Computed values

LiI [Fm-3m] by r2SCAN+D4 => unit-cell parameter a 5.985 Å [observed: a = 6 Å (rock salt, X-ray diffraction)]
gamma-CsPbI3 [Pnma] by rev-vdW-DF2 => volume 46.9 A^3/atom [observed: volume = 44.39 Å³/atom (293 K, diffraction)]